Simulation summary

Crystal & Space group & expt. & Theory & Remark & E_form [eV per atom] \\
\hline
TaTlKCsSe4 & I222, orthorhombic & - & MACE-MPA-0+D3(BJ) (machine-learned potential) & - & -0.95 \\
CuMgP & F-43m, cubic & - & DFT (r2SCAN) & - & -0.46 \\
VRuGa & I4mm & - & TM & doubtful: the cell isn't fully relaxed & -0.41 \\
Pb2BeMgAs4 & I-4, tetragonal & - & DFT (PBEsol) & - & -0.03 \\
Pt2Ti2GeSi & R3m, rhombohedral & - & SevenNet-l3i5 (machine-learned potential) & - & -0.93 \\
CdTiMg2 & P4/mmm, tetragonal & - & DFT (r2SCAN) & not the ground state & 0.01 \\
Ca5SrGe2O2 & I4/mmm, tetragonal & - & MACE-MPA-0 (machine-learned potential) & - & -1.59 \\
GaBNSb & Pmc21, orthorhombic & - & DFT (r2SCAN) & - & -0.03 \\
TiVS2Te2 & P-6m2 & - & SCAN & doubtful: it includes the strain energy of another functional's geometry & -0.84 \\
Au3HgTa4Zr4 & I4mm, tetragonal & - & DFT (r2SCAN) & - & -0.28 \\
Bi2O2Se & I4/mmm, tetragonal & formation enthalpy -438 kJ/mol (give or take 0.035, at 298 K, from decomposition pressures) & DFT (PBEsol) & - & -1.05 \\
Pd2YAs2 & P-3m1, trigonal & - & PET-OMat-S (machine-learned potential) & - & -0.79 \\
Lu4Sr3O9 & R32, rhombohedral & - & MS0 & doubtful: it includes the strain energy of another functional's geometry & -3.39 \\
PtCa2Se & P4/mmm, tetragonal & - & DFT (r2SCAN) & doubtful: two programs disagree under PBEsol & -1.48 \\
NaSrAlF6 & P312 & - & SCAN & doubtful: it includes the strain energy of another functional's geometry & -3.79 \\
SnAg & Amm2, orthorhombic & - & PBEsol+D3(BJ) & doubtful: it includes the strain energy of another functional's geometry & 0.07 \\
Bi4P2S3 & P-3m1 & - & PET-MAD-S 1.6+D3(BJ) (machine-learned potential) & - & -0.21 \\
GaAlZn3CdNa2Te8 & P1, triclinic & - & DFT (LDA) & - & -0.48 \\
TiNa2Rb2Te4 & C222, orthorhombic & - & DFT (LDA) & - & -0.86 \\
Ti2HfS5Se & P3m1, trigonal & - & HSE06+D3(BJ) & - & -1.62 \\
Cu4TeSe5 & I4/m & - & DFT (r2SCAN) & - & -0.03 \\
Mg3Cd3S2Se4 & P3m1, trigonal & - & PET-OMat-S (machine-learned potential) & - & -0.96 \\
LiAlS2 & P3m1 & - & DFT (PBEsol) & - & -1.25 \\
Nb2V2CN3 & Pmm2, orthorhombic & - & hybrid DFT (HSE06) & doubtful: it includes the strain energy of another functional's geometry & -0.95 \\
Zn4Cd3Se7 & R3m, rhombohedral & - & SevenNet-l3i5 (machine-learned potential) & - & -0.66 \\
AlCuTi2 & Amm2, orthorhombic & - & DFT (PBEsol) & - & -0.20 \\
Ga2Si4O11 & P-1, triclinic & - & rVV10 & - & -2.54 \\
IrCsSe2 & P-3m1, trigonal & - & hybrid DFT (HSE06) & - & -0.75 \\
Al2ScIn2N5 & R3m, rhombohedral & - & MACE-MPA-0 (machine-learned potential) & - & -0.77 \\
GaZnTiLi & Pmmm, orthorhombic & - & r2SCAN+D3(BJ)-ATM & - & -0.33 \\
Al4Ga4TeSe7 & P3m1, trigonal & - & DFT (LDA) & doubtful: it includes the strain energy of another functional's geometry & -0.57 \\
Be2ZnCdSe4 & I-4 & - & DFT (PBEsol) & - & -0.69 \\